First-principles data

tetragonal LaBiOSe2 (P4/nmm) by HSE06@PBE -> calculated E_gap 0.92 eV
2H-zinc sulphide(11-20) slab, t_film = 7.7 Å by HSE06@PBE -> calculated E_gap 3.75 eV; vs measured: bulk ZnS (2H, P63mc): band gap 3.91 eV (2 K, gap at Gamma)
InScN2 (Pna21), (010) surface, 3.5 Å film by RPBE -> calculated E_gap 2.02 eV
BaPtSb (P-6m2) by r2SCAN meta-GGA -> calculated E_gap 0.00 eV; vs measured: band gap 0 eV (a metal, no gap)
monoclinic Ag2Ni3Sn2 (Cm) by DFT (PBEsol) -> calculated E_gap 0.00 eV
orthorhombic ordered GaAs0.4Sb0.6(100) slab (Imm2), t_film = 8.4 Å by HSEsol -> calculated E_gap 1.32 eV
alpha-copper indium diselenide by HSE03 -> calculated E_gap 0.57 eV; vs measured: band gap 1.01 eV (chalcopyrite, 300 K)
monoclinic MoSTe (Cm) by PBE0@PBE -> calculated E_gap 1.73 eV